Computed values

| Crystal | Symmetry | System | Theory | Remark | Result | measured |
|---|---|---|---|---|---|---|
| Sb<sub>4</sub>STe<sub>5</sub> | - | neutral Sb-site vacancy (V<sub>Sb</sub>) (next to 2 S and 4 Te) in a sheet, 40-site supercell | PBEsol | - | calculated widest gap near the Fermi level 0.522 eV; calculated gap between filled and empty levels 0.000 eV | - |
| ScIn2Ga2N5 | Cm | Si substituting for In (site 2 of 2), 1 in 6 | PBEsol | - | calculated widest gap near the Fermi level 1.357 eV; calculated gap between filled and empty levels 0.000 eV | - |
| hafnium zirconium titanium sulfide (Hf<sub>2</sub>ZrTi<sub>2</sub>S<sub>10</sub>) | P-3m1 | - | DD-r²SCANH | - | calculated widest gap near the Fermi level 1.107 eV; calculated gap between filled and empty levels 1.107 eV | - |
| CdZn<sub>3</sub>S<sub>2</sub>Te<sub>2</sub> | R3m | Ga replacing Zn (Ga<sub>Zn</sub>) (next to 1 S and 3 Te), 1/12 substitution | HSE06 | - | calculated widest gap near the Fermi level 0.526 eV; calculated gap between filled and empty levels 0.000 eV | - |
| sodium cadmium tin sulfide (Na<sub>2</sub>CdSnS<sub>4</sub>) | I-4 | - | HSE06 | - | calculated widest gap near the Fermi level 3.067 eV; calculated gap between filled and empty levels 3.067 eV | - |
| magnesium orthogermanate | Fd-3m | Ag replacing Mg (Ag<sub>Mg</sub>), 1/16 substitution | HSE06 | - | calculated widest gap near the Fermi level 2.404 eV; calculated gap between filled and empty levels 0.995 eV; net spin moment of the cell 1 μB; largest spin moment on one atom 0.484 μB | Mg2GeO4 (spinel, Fd-3m): optical gap = 5.1 eV (film, spectroscopic ellipsometry) |
| magnesium mercury zinc sulfide (Mg<sub>2</sub>HgZn<sub>5</sub>S<sub>8</sub>) | P3m1 | neutral S-site vacancy (V<sub>S</sub>) (site 2 of 8), 64-site supercell | DD-RSH-CAM | - | calculated widest gap near the Fermi level 2.376 eV; calculated gap between filled and empty levels 2.376 eV | - |
| tetradymite-type Sb2SeTe2 | R-3m | Lu substituting for Sb, 1 in 14 | HSE06+D3 | doubtful | calculated widest gap near the Fermi level 0.757 eV; calculated gap between filled and empty levels 0.757 eV | undoped Sb2SeTe2 (R-3m): band gap = 0.34 eV (296 K, optical transmission) |
| strontium lead titanium oxide (SrPb<sub>3</sub>Ti<sub>4</sub>O<sub>12</sub>) | Amm2 | neutral O-site vacancy (V<sub>O</sub>) (site 3 of 5), 40-site supercell | r²SCAN0 | doubtful | calculated widest gap near the Fermi level 2.031 eV | - |
| In2Al2PSb3 | P-4m2 | neutral Al-on-P antisite, 32-atom cell | HSE06 | - | calculated widest gap near the Fermi level 0.841 eV; calculated gap between filled and empty levels 0.000 eV | - |
| zincblende indium mononitride | - | Pd replacing In (Pd<sub>In</sub>), 1/16 substitution | HSE06 | - | calculated widest gap near the Fermi level 0.392 eV; calculated gap between filled and empty levels 0.392 eV; net spin moment of the cell 3 μB; largest spin moment on one atom 1.285 μB | undoped InN (zincblende, F-43m): band gap = 0.61 eV (direct) |
| GeCu<sub>2</sub>O<sub>4</sub> | C2/c | Cr replacing Ge (Cr<sub>Ge</sub>), 1/4 substitution | MS2 | doubtful | calculated widest gap near the Fermi level 0.669 eV | - |
| cesium rubidium yttrium selenide (CsRbY<sub>2</sub>Se<sub>4</sub>) | P-6m2 | neutral Se-site vacancy (V<sub>Se</sub>) (site 2 of 2), 32-site supercell | DD-PBE0 | - | calculated widest gap near the Fermi level 1.992 eV; calculated gap between filled and empty levels 0.935 eV; net spin moment of the cell 0.000 μB; largest spin moment on one atom 0.000 μB | - |
| SrGeP<sub>2</sub> | I-42d | Ba replacing Sr (Ba<sub>Sr</sub>), 1/8 substitution | PBE0 | - | calculated widest gap near the Fermi level 2.000 eV; calculated gap between filled and empty levels 2.000 eV | - |
| Cd<sub>2</sub>ZnS<sub>2</sub>Se | R3 | Te replacing Se (Te<sub>Se</sub>) (next to 4 Cd), 1/4 substitution | HISS+SOC | - | calculated widest gap near the Fermi level 1.947 eV; calculated gap between filled and empty levels 1.947 eV | - |
| PbBiO<sub>2</sub>F | P2<sub>1</sub>/m | - | HSE06 | - | calculated widest gap near the Fermi level 3.250 eV; calculated gap between filled and empty levels 3.250 eV | - |
| barium calcium silver sulfide (Ba<sub>2</sub>CaAg<sub>2</sub>S<sub>4</sub>) | C2/m | neutral Ag-site vacancy (V<sub>Ag</sub>), 36-site supercell | r²SCAN | - | calculated widest gap near the Fermi level 2.066 eV; calculated gap between filled and empty levels 0.000 eV | - |
| barium lanthanum niobium oxide (Ba<sub>2</sub>LaNbO<sub>6</sub>) | C2/m | S replacing O (S<sub>O</sub>) (5-fold site), 1/24 substitution | HISS | - | calculated widest gap near the Fermi level 4.764 eV; calculated gap between filled and empty levels 4.764 eV | - |
| clinopyroxene MgGeO3 | C2/c | Si substituting for Ge, 1 in 8 | RS-DDH | - | calculated widest gap near the Fermi level 6.147 eV; calculated gap between filled and empty levels 6.147 eV | undoped MgGeO3 (Pbca): optical gap = 5.68 eV (polycrystal, 295 K, diffuse reflectance) |
| Cd<sub>3</sub>Zn<sub>2</sub>S<sub>2</sub>Se<sub>3</sub> | R3m | Te replacing S (Te<sub>S</sub>) (next to 3 Cd and 1 Zn), Te doping level: 25% | B1WC | - | calculated widest gap near the Fermi level 0.503 eV; calculated gap between filled and empty levels 0.503 eV | - |
| HfZr3S3Se5 | Cm | - | TASK | - | calculated widest gap near the Fermi level 1.204 eV; calculated gap between filled and empty levels 1.204 eV | - |
| Rh2O3(II)-type aluminum(III) oxide | - | P replacing Al (P<sub>Al</sub>), 1/16 substitution | HSE12s | - | calculated widest gap near the Fermi level 5.451 eV; calculated gap between filled and empty levels 5.451 eV | undoped Al2O3 (α, R-3c): band gap = 8.8 eV (direct) |
| cesium lithium iridium bromide (Cs<sub>2</sub>LiIrBr<sub>6</sub>) | P-3m1 | Te replacing Br (Te<sub>Br</sub>), 1/18 substitution | LDA | - | calculated widest gap near the Fermi level 1.088 eV; calculated gap between filled and empty levels 0.000 eV | - |
| cadmium zinc sulfide (Cd<sub>3</sub>Zn<sub>4</sub>S<sub>7</sub>) | Cm | neutral S interstitial (S<sub>i</sub>), 28-site supercell | HSE12s | - | calculated widest gap near the Fermi level 2.624 eV; calculated gap between filled and empty levels 2.624 eV | - |
| gallium aluminum arsenide (Ga<sub>6</sub>AlAs<sub>7</sub>) | R3 | - | DD-PBE0 | - | calculated widest gap near the Fermi level 1.288 eV; calculated gap between filled and empty levels 1.288 eV | - |
| magnesium cadmium zinc oxide (MgCdZn<sub>2</sub>O<sub>4</sub>) | P-42m | neutral Zn-on-Mg antisite defect (Zn<sub>Mg</sub>), 32-site supercell | DD-r²SCANH | - | calculated widest gap near the Fermi level 3.151 eV; calculated gap between filled and empty levels 3.151 eV | - |
| MgCd4HgS6 | Cm | - | HSE06 | - | calculated widest gap near the Fermi level 2.093 eV; calculated gap between filled and empty levels 2.093 eV | - |
| titanium trisulphide | P2<sub>1</sub>/m | Pd replacing Ti (Pd<sub>Ti</sub>), 1/8 substitution | HSE06 | - | calculated widest gap near the Fermi level 0.857 eV; calculated gap between filled and empty levels 0.857 eV | undoped TiS3 (P21/m): band gap = 0.9 eV (77 K, photocurrent spectroscopy) |
| lanthanum copper oxide (LaCuO<sub>2</sub>) | P6<sub>3</sub>/mmc | Lu replacing La (Lu<sub>La</sub>), 1/8 substitution | PBEsol+D3(BJ) | - | calculated widest gap near the Fermi level 2.441 eV; calculated gap between filled and empty levels 2.441 eV | - |
| diindium trisulfide | I4<sub>1</sub>md | Br replacing S (Br<sub>S</sub>) (2-fold site), 1/18 substitution | PBEsol | - | calculated widest gap near the Fermi level 1.294 eV; calculated gap between filled and empty levels 0.000 eV | undoped In2S3 (I41/amd): band gap = 2.12 eV (powder, optical characterisation) |
| CdZnO2 | Cmmm | Al substituting for Cd, 1 in 8 | GAM | - | calculated widest gap near the Fermi level 0.619 eV; calculated gap between filled and empty levels 0.000 eV | - |
| KTaO3 | Pm-3m | Ge substituting for Ta, 1 in 7 | HSE06 | - | calculated widest gap near the Fermi level 3.911 eV; calculated gap between filled and empty levels 0.000 eV | undoped KTaO3 (cubic perovskite, Pm-3m): band gap = 3.57 eV (electroreflectance) |